{"compound": "MgAgP", "space_group": "P4/nmm", "method": "PET-MAD-S 1.6 (machine-learned potential)", "volume [Å³/atom]": 17.6}
{"compound": "Sr3BaAsSe2I", "space_group": "Pm, No. 6", "method": "B3LYP", "volume [Å³/atom]": 36.0}
{"compound": "TlKO", "space_group": "R-3m, No. 166", "method": "rev-vdW-DF2", "volume [Å³/atom]": 23.5, "measured": "TlKO (C2/m): volume 23.41 Å³/atom (diffraction)"}
{"compound": "Ag2VAsO6", "space_group": "P-1", "method": "SevenNet-l3i5 (machine-learned potential)", "volume [Å³/atom]": 14.1}